Calculations on aluminum antimonide (AlSb) ((111) biaxial strain, ε = +2%) with PBEsol yield a V/N of 30.0 A^3/atom. As measured, unstrained AlSb (F-43m) has a volume of 28.86 Å³/atom (diffraction).
With r2SCAN+rVV10, we obtain for Zr3Te2 (space group I4/mmm) a density of electronic states g(E) within roughly 0.2 eV on either side of the Fermi level of 0.436 states/eV per atom.
With HSE06, we obtain for L12-ordered Ni3Co ((001) in-plane biaxial strain of +2.4%, no out-of-plane cell relaxation) a calculated bandgap energy of 0.00 eV.
With EV93, we obtain for tetragonal As4 Ga2 Mg1 Sn1 (space group I-42m, tetragonal) a hole effective mass (harmonic mean over directions) of 0.168 m0.
Calculations on tetragonal In1 Pd6 Zr1 (space group P4/mmm, tetragonal) with PBEsol yield a V/N of 15.6 A^3/atom.
With LDA, we obtain for monoclinic strontium pyrotantalate (Sr2Ta2O7) (space group C2/m, monoclinic) a CBM effective mass of 1.91 m0.
Calculations on Al5P2As3 (space group I-4m2) (at 3 GPa) with r2SCAN+D4 yield a static relative permittivity of 9.7.
With MACE-MPA-0 (machine-learned potential), we obtain for orthorhombic Fe1 Ir1 Pt1 V1 (space group Pmmm, orthorhombic) (remark: without LO-TO splitting) a highest phonon wavenumber at q = 0 (without LO–TO splitting) of 219 cm⁻¹.
Calculations on orthorhombic Ag2 S1 Sn1 Te2 (space group Cmc2_1, orthorhombic) with PBEsol yield a lowest Γ-point phonon frequency excluding acoustic modes (imaginary reported as negative) of 24.72 cm⁻¹, a κl,avg (300 K) of 0.922 W/m·K and a mean phonon thermal conductivity κph at 300 K, excluding phonon-isotope scattering of 0.925 W/m·K.
Calculations on monoclinic F1 Mg1 S1 (space group C2/m, monoclinic) with vdW-DF-cx yield a V/N of 17.2 A^3/atom.
Calculations on rhombohedral scandia (Sc2O3) (space group R-3, rhombohedral) with r2SCAN (remark: without LO-TO splitting) yield a highest phonon wavenumber at q = 0 (without LO–TO splitting) of 656 cm⁻¹. Experiment gives Sc2O3 (Ia-3) a highest zone-centre phonon of 669 cm⁻¹ (powder, Raman).
Calculations on orthorhombic Mg2 O1 S1 (space group Cmmm, orthorhombic) with r2SCAN+D3(BJ) yield a static relative permittivity of 6.4.
Calculations on CdPb5S2Se4 (space group P1) with MACE-MPA-0 (machine-learned potential) yield a VRH shear modulus G of 16.60 GPa, a modulus of elasticity (Hill average) of 39.14 GPa, a ν_VRH of 0.179, a longitudinal acoustic velocity (polycrystalline average) of 2.398 km/s, an aggregate shear-wave velocity VS of 1.499 km/s and an elastic Debye temperature θD of 160.7 K.
Calculations on orthorhombic Ga1 In1 O3 (space group Cmc2_1, orthorhombic) (ε = +1.5% along [100], all other strain components zero) with rVV10 yield a calculated Eg (direct) of 1.167 eV. As measured, unstrained Ga1 In1 O3 (β-Ga2O3 type, C2/m) has a band gap of 3.3 eV (approximate).
With LDA, we obtain for tetragonal B1 Na1 S4 Si1 (space group I-4, tetragonal) a V/N of 19.2 A^3/atom.
Calculations on rhombohedral tin(IV) sulfide (SnS2) (space group R-3m, rhombohedral) with PBEsol0 yield a calculated Eg (direct) of 3.114 eV. When SnS2 (CdI2 type (C6), P-3m1) is measured, the smallest direct gap is 2.88 eV (direct transition, optical absorption).
Calculations on tetragonal Li3 O4 U1 (space group I4/mmm, tetragonal) with r2SCAN (remark: without LO-TO splitting) yield a highest phonon wavenumber at q = 0 (without LO–TO splitting) of 603 cm⁻¹.
With PBEsol, we obtain for trigonal Cd1 Co2 O3 (space group P3m1, trigonal) (remark: not the ground state; without LO-TO splitting) a highest phonon wavenumber at q = 0 (without LO–TO splitting) of 504 cm⁻¹.
With PBEsol, we obtain for orthorhombic magnesium orthogermanate (Mg2GeO4) (space group Cmc2_1, orthorhombic) (remark: without LO-TO splitting) a highest phonon wavenumber at q = 0 (without LO–TO splitting) of 732 cm⁻¹. As measured, Mg2GeO4 (Fd-3m) has a highest zone-centre phonon of 777 cm⁻¹ (powder, Raman).
With WC, we obtain for hexagonal titanium arsenide (TiAs) (space group P-6m2, hexagonal) ((0001) biaxial strain, ε = -2%) a density of electronic states g(E) within roughly 0.2 eV on either side of the Fermi level of 0.728 states/eV per atom, a mean Fermi speed of 2.639 10⁵ m/s, a spin polarisation in the vicinity of the Fermi level of -17.03 % and a maximum site-projected spin moment of 0.474 μ_B.
Calculations on SrZnO2 (space group R-3m) (at 6 GPa) with SCAN+rVV10 yield a calculated bandgap energy of 2.84 eV. When SrZnO2 (Pnma) is measured, the band gap is 3.95 eV (nanostructure, optical absorption edge).
Calculations on B20 NiSi (space group P213) with r2SCAN yield a density of electronic states g(E) within roughly 0.2 eV on either side of the Fermi level of 0.313 states/eV per atom.
With rMS-RPBEl, we obtain for trigonal Ga3 In1 P2 Sb2 (space group P3m1, trigonal) ((0001) biaxial strain, ε = +1.5%) a density of electronic states g(E) within roughly 0.2 eV on either side of the Fermi level of 0.038 states/eV per atom.
Calculations on rhombohedral Ge5 Si1 Sn4 (space group R3m, rhombohedral) (external pressure of 2 GPa) with r2SCAN yield a lattice parameter a of 4.201 Å, a unit-cell edge length c of 51.86 Å, a theoretical density of 5.444 g cm⁻³, a mean nearest-neighbor separation of 2.514 Å, a distance from germanium to the closest atom in its first coordination shell of 2.381 Å and a distance from Ge to its farthest first-shell neighbor of 2.594 Å.